Computed values

At the r2SCAN+U level, monoclinic O5 P1 W1 [#15] shows a maximum on-site magnetic moment of 0.44 μB, a volume magnetization μ0M of 0.00 T and an energy of the lowest non-ferromagnetic order relative to the ferromagnetic state of -8 meV per magnetic atom.
According to DFT (r2SCAN), orthorhombic Eu1 Ga3 Ni2 [#63] has a G-modulus of 51.2 GPa and an elastic modulus of 131 GPa.
At the the RPA on formation and cohesion (on r2SCAN's orbitals) level, tetragonal Ba1 Ca2 H14 Ti2 [#139] shows a RPA atomization energy per atom of 2.96 eV per atom.
At the DFT (r2SCAN) level, the (011) orthorhombic Co1 Ge1 Mn2 surface [#44] shows an E_surf of 1.71 J m-2.
At the a learned potential (on structures that it relaxed and DFT didn't) level, orthorhombic Cl2 Li1 O4 Sb3 [#38] (ion: Li, by: vacancy, directions: 1) shows an activation energy for lithium migration by the vacancy mechanism along the most favourable path, from a machine-learned interatomic potential of 1.97 eV.
At the r2SCAN+rVV10 level, TlSe-type TlInS2 [#140] (remark: with spin-orbit coupling) shows a signed distance to the hull of all other phases (positive above) of 33 meV/atom.
According to r2SCAN+U, rhombohedral Fe5 O8 Si1 [#160] has a G-modulus of 68 GPa and an elastic modulus of 181 GPa.
According to optB86b-vdW, Al2BiSb [I-42d] has a volume per atom of 31.0 Å^3/atom.
At the DFT (r2SCAN) level, Nb4CoPt3 [Pmm2] shows a mass per unit volume of 13.27 g/cm3, a signed distance to the hull of all other phases (positive above) of 62 meV/atom, an E_coh per atom of 6.44 eV per atom and a density of states at the Fermi level of 0.66 per eV per atom.
As measured, MgO (Fm-3m) has a bulk modulus of 161.6 GPa (rocksalt, single crystal, ultrasonic resonance). According to DFT (r2SCAN), MgO [Fm-3m] has a bulk modulus B of 167 GPa.
According to DFT (r2SCAN), monoclinic Ca2 Mo1 O5 [#5] has a total magnetic moment per atom of 0.00 μB per atom.
At the DFT (r2SCAN) level, cubic Br1 Cs3 O1 [#221] shows a total magnetic moment per atom of 0.00 μB per atom.
According to G0W0@HSE06, beta-B2O3 [Cmc21] has a lowest direct HSE06+G0W0 bandgap of 12.75 eV and a difference between the lowest direct and fundamental band gaps (E_dir − Eg) from G₀W₀ on top of HSE06 of 0.26 eV.
At the HSE06 fit to orders level, popovite (Cu5O2(AsO4)2) (transition: Néel) shows a Néel temperature in the mean-field approximation from a fit to HSE06 energies of magnetic configurations of 74 K and a HSE06 Weiss constant from a fit to ordered spin states of -11 K.
According to PBEsol+DMFT at 600 K with a fixed double counting, trigonal In1 Ti2 [#164] has a percentage of magnetic-ion-derived states at the poorer edge of the DMFT gap Eg, reported as 0 if Eg is zero or set by a wide band of 0.00 %.
According to DFT (r2SCAN), Li2MgH4 [Cmmm] has a total magnetic moment per atom of 0.00 μB per atom.
At the DFT (r2SCAN) level, cubic In3 O4 [#227] shows a heat of formation of -1.65 eV per atom.
According to DFT (r2SCAN), tetragonal Cs2 F7 K1 Mg2 [#139] has a heat of formation of -3.43 eV per atom.
According to DFT (r2SCAN), Sc3Co2 [R-3] has a maximum on-site magnetic moment of 0.79 μB, a volume magnetization μ0M of 0.00 T, a magnitude of the spin polarization at the Fermi level of 0.00 % and an energy of the lowest non-ferromagnetic order relative to the ferromagnetic state of -11 meV per magnetic atom.
At the DFT (r2SCAN) level, C14 MgCo2 [P63/mmc] shows a mass per unit volume of 5.97 g/cm3, a signed distance to the hull of all other phases (positive above) of 24 meV/atom, an E_coh per atom of 3.70 eV per atom and a density of states at the Fermi level of 0.78 per eV per atom.
At the PBEsol+DMFT at 600 K level, CaCo2O4 [I41/a] shows a relative spectral weight of the magnetic ions at the poorer edge of that gap of 72 %.
According to DFT (r2SCAN), cubic C1 Ga2 V3 [#213] has a G-modulus of 124 GPa and an elastic modulus of 311 GPa.
According to DFT (r2SCAN), cubic Mo3 N4 Ti1 [#221] has a mass per unit volume of 8.07 g/cm3, an E_coh per atom of 5.68 eV per atom and a density of states at the Fermi level of 0.55 per eV per atom.
According to r2SCAN+rVV10, the (101) tetragonal Cs1 Cu2 P1 surface [#141] has an E_vac − E_VBM of 2.43 eV.
Experimentally, Fe1 Gd1 O3 (Pnma) has a saturation moment per atom of 0.0098 μB (orthoferrite, in a saturating field, weak ferromagnetic moment of canted antiferromagnet). According to DFT (r2SCAN), orthorhombic Fe1 Gd1 O3 [#62] (remark: the magnetic order is undecided) has a total magnetic moment per atom of 0.00 μB per atom.
According to DFT (r2SCAN), the (0001) rhombohedral H8 Mg3 Rb2 surface [#166] has an E_surf of 0.23 J m-2.
At the r2SCAN+rVV10 level, trigonal Bi1 In1 Te1 [#156] shows a heat of formation of -0.27 eV per atom.
At the DFT (r2SCAN) level, BiMoO4 [Pna21] (remark: the magnetic order is undecided) shows a maximum on-site magnetic moment of 0.48 μB, a volume magnetization μ0M of 0.13 T and an energy of the lowest non-ferromagnetic order relative to the ferromagnetic state of 2 meV per magnetic atom.
According to DFT (r2SCAN), the (100) alpha-MnSe surface [#225] has an E_vac − E_VBM of 4.87 eV.
At the r2SCAN+rVV10 level, triclinic H4 Na2 O7 Te2 [#2] shows a mass per unit volume of 3.71 g/cm3, a signed distance to the hull of all other phases (positive above) of -6 meV/atom and an E_coh per atom of 3.77 eV per atom.
According to DFT (r2SCAN), the (001) tetragonal Ge1 In2 Te1 surface [#122] has an E_surf of 0.60 J m-2.
In experiments on Lu2V2O7 (Fd-3m), the net moment is 0.176 μB/atom (at 5 K, by magnetisation measurements, on a polycrystal). According to r2SCAN+U, Lu2V2O7 [P-1] has a total magnetic moment per atom of 0.18 μB per atom.